Simulation summary

[HSE06] Cs-Rb-Tl-Bi compound CsRbTlBi (Imm2, #44): theoretical smallest direct gap = 0.880 eV
[PBEsol] Cd2Zn3S5 (C2), (100) surface, 13.2 Å film: theoretical smallest direct gap = 1.226 eV
[HSEsol+SOC] InGa3PAs3 (R3m): theoretical smallest direct gap = 0.620 eV
[r2SCAN] TlAsF6 (R-3), (11-20) surface, 7.6 Å film: theoretical smallest direct gap = 5.659 eV
[r2SCAN+D4] BiIn2GaS6 (P21/m), (010) surface, 7.6 Å film: theoretical smallest direct gap = 2.386 eV
[LDA] GaAlTe3 (gallium aluminum telluride) (Cc, #9), (0 1 0) face, 12.6 Å film: theoretical smallest direct gap = 0.875 eV
[HISS] In3Te2 (indium telluride) (R-3m, #166), (11-20) face, 4.3 Å film (remark: doubtful): theoretical smallest direct gap = 0.547 eV
[LDA] CdSe (cadmium selenide), (10-10) film, about 11 Å thick, with Te for the outermost Se: theoretical smallest direct gap = 0.730 eV
[HSE06] NaCdAs (Pnma), (001) surface, 16.0 Å film: theoretical smallest direct gap = 0.402 eV
[HSE06] Ba5Sb4 (barium antimonide) (Cmce, #64): theoretical smallest direct gap = 1.179 eV
[HISS+SOC] t-HfO2(1 0 1) slab, 8.8 Å film: theoretical smallest direct gap = 6.927 eV [experiment: bulk HfO2 (monoclinic, P21/c): smallest direct gap 5.61 eV (powder, 300 K, diffuse reflectance)]
[HISS] B7N4P3 (Cm): theoretical smallest direct gap = 1.819 eV